First-principles data

orthorhombic Ta2FeRbO7 in Pmc2_1 / PBE+U / mean atomic volume 14 Å³/atom
orthorhombic Sn2HgMn2 in Cmce / DFT-PBE / formation enthalpy 0.1 eV/atom
Ga5PAs4 in Cm / PET-OMat-S+D3(BJ) (machine-learned potential) / formation enthalpy -0.3 eV/atom
AlGa2As3 in P3m1 / DFT-PBEsol / mean atomic volume 23 Å³/atom
HfS2, 2D slab, at the lattice parameters of TiS2 / DFT-PBEsol / work function Φ 5.6 eV
trigonal Pt2S2SeTe in P3m1 / rVV10 (remark: without LO-TO splitting) / highest Γ-point phonon frequency 265 1/cm
MgZn3O4 in Cm, -0.5% uniaxial strain along [001] / SevenNet-l3i5 (machine-learned potential) / E_strain 0.108 meV atom⁻¹ / uniaxial tensile stress (negative in compression) -0.554 GPa
fluorite MgF2 / GW (G₀W₀@PBE) / computed electronic band gap 10.0 eV [measured: MgF2 (P42/mnm): band gap = 12.0 eV]
tetragonal ZrTiSr2O6 in P4/mmm / DFT-r2SCAN / mean atomic volume 13 Å³/atom
trigonal GeSi5 in P3m1 / PBEsol0 / computed Eg^dir 2.808 eV
GeC4Si3 in P3m1, at 20 GPa / GFN1-xTB (tight binding) / computed electronic band gap 1.4 eV
WMoN2 in P-3m1 / WC / density of states within about 0.2 eV of the Fermi energy 0.439 states/eV per atom / ⟨vF⟩ 7.418 10⁵ m/s
cubic FeLaO3 in Pm-3m / DFT-PBEsol / net magnetic moment μ 0.6 μB per atom [measured: FeLaO3 (orthorhombic perovskite, Pnma): saturation moment per atom = 0.0088 μB (single crystal, in a saturating field, weak ferromagnetic moment of canted antiferromagnet)]
PdSe in P63/mmc, +1% uniaxial strain along [0001] / DFT-PBEsol / computed electronic band gap 0.0 eV [measured: unstrained PdSe (P42/m): band gap = 0.2 eV (thermal gap)]
TaW2MoC4 in Amm2 / DFT-r2SCAN / formation enthalpy -0.2 eV/atom
PbGeSeTe in R3m / MACE-MPA-0 (machine-learned potential) / Voigt–Reuss–Hill shear modulus 15.25 GPa / Young's modulus (Voigt–Reuss–Hill average) 39.19 GPa / C11 61.26 GPa / C12 20.09 GPa / C13 21.87 GPa / C33 34.12 GPa
monoclinic Zr2HfN3 in C2/m / PET-MAD-S 1.6 (machine-learned potential) / mean atomic volume 12 Å³/atom
hexagonal ordered NaMg0.5Hg0.5 in P6_3/mmc / PET-MAD-S 1.6 (machine-learned potential) / min. optical phonon freq. at Γ (imag. as negative) 33.20 1/cm
cubic SnZrBa2O6 in Fm-3m / DFT-PBE / mean atomic volume 15 Å³/atom
CsBa2AsCl2 in P-6m2 / DFT-PBE / mean atomic volume 40 Å³/atom
NaTa2O5 in Cmmm / DFT-r2SCAN / density 7.939 g/cm3 / mean distance to the closest neighbouring atom 2.075 Å / unit-cell edge length a 4.065 Å / unit-cell parameter b 12.26 Å / unit cell dimension c 3.900 Å / average distance from the Ta site to its 5 nearest neighbors 1.983 Å
LiInO2 in R-3m, +0.75% uniaxial strain along [0001] / HSE06@PBE / computed electronic band gap 3.9 eV [measured: LiInO2 (I41/amd): optical gap = 4.0 eV (from a Tauc plot, at an unstated temperature, by diffuse reflectance, on a powder)]
trigonal MoNbS3Se in P3m1 / GFN1-xTB (tight binding) (remark: without LO-TO splitting) / highest Γ-point phonon frequency 390 1/cm
orthorhombic Sb2Te3 in Pnma, +2% isotropic strain within the (100) plane / PET-OMat-S+D3(BJ) (machine-learned potential) / mean atomic volume 32 Å³/atom [measured: unstrained Sb2Te3 (R-3m): volume = 31.24 Å³/atom (diffraction)]
trigonal Zn2HgS3 in P3m1, -0.5% isotropic strain within the (0001) plane / DFT-PBEsol / mean atomic volume 21 Å³/atom
ordered TiS1.5Se0.5, 2D slab / revPBE / conduction band minimum below the vacuum level 5.7 eV
orthorhombic Sn2GeSiO8 in Pmmm / PBE0 / computed Eg^dir 3.692 eV
GaAl2BN4 in P3m1 / SCAN / computed Eg^dir 3.986 eV
rhombohedral Cu2NiCo2 in R3m / EAM (force field) / Voigt–Reuss–Hill shear modulus 63.51 GPa / Young's modulus (Voigt–Reuss–Hill average) 166.4 GPa / C11 260.4 GPa / C12 105.1 GPa / C13 79.52 GPa / C33 267.8 GPa
orthorhombic ZrWSe4 in Pmn2_1 / LAK / computed electronic band gap 0.0 eV
trigonal WNbS2Se2 in P3m1, -2.4% isotropic strain within the (0001) plane / GFN1-xTB (tight binding) / mean atomic volume 17 Å³/atom
InGaSb2 in P3m1, +1% biaxial strain in the (0001) plane / DFT-PBEsol / E_strain 1.483 meV atom⁻¹ / average in-plane stress (σxx + σyy)/2 (tensile > 0) 0.962 GPa